K₂Sb₂Te₂Ti₃ [P-3m1, no. 164] was studied in r2SCAN+rVV10, where its computed VBM–CBM gap equals 0.00 eV.
Within r²SCAN, the (001) facet of CuMg₂RhSb₂ [P-4m2, no. 115] is found to have a surface energy σ of 1.02 J/m2.
The (100) facet of AsGeNi₄ [P2₁/m, no. 11] (no spin) was studied in r²SCAN, where its surface energy σ equals 0.95 J/m2.
B₂TaTi [Cmcm, no. 63] was studied in r²SCAN, where its mass per unit volume equals 9.59 g/cm^3, its formation energy ΔE_cp relative to the most competing phases equals 23 meV/atom, its cohesive energy equals 7.14 eV atom⁻¹ and its N(E_F) equals 0.31 per eV per atom.
Within r2SCAN+rVV10, Au₂CuTaTe₄ [I222, no. 23] is found to have a computed minimum direct band gap of 0.36 eV.
CuHf₂Nb₃Si₃ [Pnma, no. 62] was studied in a learned potential, on a structure that the potential relaxed and DFT didn't, where its mean atomic volume of the structure optimised with a machine-learned potential and not with DFT equals 16.36 A^3/atom, its MLFF formation energy E_form of the MLFF-optimised structure without DFT re-optimisation equals -0.652 eV atom⁻¹ and its ΔE_MLIP vs. competing phases (MLIP-relaxed, not DFT-relaxed) equals 47 meV/atom.
AlGaRe [I4mm, no. 107] was studied in r²SCAN, where its formation energy per atom equals -0.13 eV atom⁻¹.
Within r2SCAN+rVV10, NbOI3 [C2] is found to have a mass per unit volume of 5.19 g/cm^3, a formation energy ΔE_cp relative to the most competing phases of 1 meV/atom and a cohesive energy of 4.00 eV atom⁻¹.
Within r2SCAN+rVV10, AsBF₄Hg₃S [P3m1, no. 156] is found to have a bulk modulus K of 24 GPa.
Within r2SCAN+rVV10, the (0001) surface of RaB2O4 [R-3] is found to have a surface energy σ of 0.57 J/m2.
Within r²SCAN, the (210) facet of CuHfSi [Pnma, no. 62] (slab: large) is found to have a H adsorption energy (r2SCAN) of -0.57 eV.
Al₂C₂Nb₃ [P-6m2, no. 187] was studied in r²SCAN, where its bulk modulus K equals 166 GPa.
zinc orthovanadate (Zn₃V₂O₈) [R-3m, no. 166] was studied in r²SCAN, where its mass per unit volume equals 4.93 g/cm^3 and its cohesive energy equals 4.94 eV atom⁻¹. Measurements on Zn3V2O8 (Cmce) find a density of 5000 kg/m³.
The (012) facet of LiN₄Si₆ [P1, no. 1] was studied in r²SCAN (remark: may be polar), where its surface energy σ equals 1.79 J/m2.
Within HSE06+D3, zinc blende scandium phosphide is found to have a computed VBM–CBM gap of 2.38 eV. Experimentally, ScP (Fm-3m) has a band gap of 1.1 eV.
The (13-3) facet of N₅Sc₃Ti₃ [C2/m, no. 12] was studied in GGA-PBEsol, where its surface energy σ equals 1.54 J/m2.
Within the RPA on parting layers (on PBEsol's orbitals, with r2SCAN+rVV10's spacing and relaxation), H₂MoN₃ORe [Pm, no. 6] is found to have an ACFDT-RPA exfoliation energy E_exf of 94.1 meV/Å^2.
Lu₂S₂Te [R-3m, no. 166] was studied in HSE06, where its computed minimum direct band gap equals 3.58 eV and its bandgap calculated with spin–orbit coupling (SOC) equals 2.07 eV.
Within r²SCAN, the (10-1) surface of SrHf15O31 [P1] is found to have a surface energy σ of 1.25 J/m2.
Within r²SCAN, pyrochlore lutetium pyrogermanate is found to have a modulus of elasticity in shear of 131 GPa and an E of 329 GPa.
CaGe2O5 [Pbam] was studied in HSE06, where its formation energy per atom equals -2.14 eV atom⁻¹.
Within r2SCAN+rVV10, La₂Ru₃Ta [R-3m, no. 166] is found to have a modulus of elasticity in shear of 24 GPa and an E of 67 GPa.
Al₃Ge₃NNa₄O₁₄ [P-4, no. 81] was studied in r²SCAN, where its cell volume per atom equals 14.8 A^3/atom.
CaGdTl2 [P4/mmm] was studied in r²SCAN, where its mass per unit volume equals 8.94 g/cm^3, its formation energy ΔE_cp relative to the most competing phases equals 17 meV/atom, its cohesive energy equals 3.06 eV atom⁻¹ and its N(E_F) equals 0.54 per eV per atom.
GaMnO₃ [Ibca, no. 73] was studied in r²SCAN, where its max. atomic moment equals 3.26 Bohr magnetons, its μ_0M equals 0.00 T and its magnetic energy difference ΔE = E_other − E_FM (lowest-energy other order) equals -41 meV per magnetic atom.
Within HSE06, Bi₅FHfN₄O₁₉ [P1, no. 1] is found to have a computed VBM–CBM gap of 3.56 eV.
Within r²SCAN, Rh₄Te₄Zr₃ [P-43m, no. 215] is found to have a bulk modulus K of 114 GPa.
BaCsF₅Mg [P4/nmm, no. 129] was studied in r2SCAN+rVV10, where its formation energy per atom equals -3.81 eV atom⁻¹.
Within r²SCAN, BeGeP2 [I-42d] is found to have a formation energy per atom of -0.34 eV atom⁻¹.
Tl2MgTe2 [Ibam] was studied in r2SCAN+rVV10, where its formation energy per atom equals -0.57 eV atom⁻¹.
Within r²SCAN, indium(III) selenide (In₂Se₃) [Cmc2₁, no. 36] is found to have a bulk modulus K of 24 GPa. When In2Se3 (beta' (monoclinic, layered), C2/m) is measured, the bulk modulus is 41.7 GPa (powder, synchrotron XRD in diamond anvil cell).
Within GGA-PBEsol, the (0001) facet of N₆Re₃Zn [P6₃/mcm, no. 193] is found to have a work function φ of 5.00 eV.